First-principles data

When ilmenite ZnSnO₃ is calculated with hybrid DFT (HSE06), the calculated band-gap energy is 3.4 eV. In experiments on it, the optical gap is 3.7 eV (at an unstated temperature, by optical absorption). We ran rVV10 on C₆H₉BF₃NO (P2₁/c) and found that its volume per atom is 9 A^3/atom. Experimentally, C6H9BF3NO (P21/c) has a volume of 9.22 Å³/atom (98 K, diffraction). When Mg₂TiO₄ (Imma) (ε_biax = -2.4% in the (010) plane, all other strains zero) is calculated with DFT (r2SCAN) (remark: doubtful), the reciprocal of the direction-averaged inverse hole effective mass is 2.054 m_0. We ran DFT (r2SCAN) on FrK₂Cu₃Sb₂ (R3̄m) and found that its crystal density is 4.997 g/cc, its average nearest-neighbour interatomic distance is 2.962 Å, its unit cell dimension a is 6.169 Å, its unit-cell parameter c is 22.24 Å and its average of the 2 shortest interatomic distances from the Cu site is 2.512 Å. We ran PET-OMat-S (machine-learned potential) on ZrMo2Si3C6 (P3m1) and found that its heat of formation is 0.1 eV atom⁻¹. We ran PET-OMat-S+D3(BJ) (machine-learned potential) on Ga2SeS (Cm) (-3% uniaxial strain along [100]) (remark: doubtful: it relaxed to a cell whose proportions differ from the given one's by over 8%) and found that its energy difference ΔE with respect to the unstrained lattice is 3.843 meV per atom and its axial stress under uniaxial loading (tensile positive) is -1.662 GPa. When TiCrP (P6̄2m) ((0001) in-plane biaxial strain of +0.8%) is calculated with DFT (PBEsol), the density of states N(E) averaged over approximately EF ± 0.2 eV is 0.532 states/eV per atom, the energy difference ΔE with respect to the unstrained lattice is 2.032 meV per atom and the half-trace of the in-plane stress tensor (compression negative) is 3.370 GPa. When C6H4N2O (P21/c) (at 1 GPa) is calculated with HSE06+D3, the longest O bond length in the first coordination shell is 1.284 Å and the dilatation ΔV/V is -5.929 %. When PdNb2S6 (C2/m) (+2% uniaxial strain along [010]) is calculated with mTASK, the calculated band-gap energy is 0.2 eV. We ran DFT (r2SCAN) on TiWMo₂Si₂Ge₆ (Imm2) and found that its calculated band-gap energy is 0.0 eV. We ran PET-OMat-S (machine-learned potential) on PbHgSe₂ (P4/mmm) and found that its bulk modulus is 47 GPa. When KNp₂Te₆ (Immm) (ε_biax = +3% in the (001) plane, all other strains zero) is calculated with DFT (r2SCAN), the density of states N(E) averaged over approximately EF ± 0.2 eV is 0.503 states/eV per atom, the electron spin polarization in an energy window around EF is 99.92 %, the highest spin magnetic moment among all atomic sites is 3.614 μ_B, the energy difference ΔE with respect to the unstrained lattice is 12.63 meV per atom and the half-trace of the in-plane stress tensor (compression negative) is 1.789 GPa.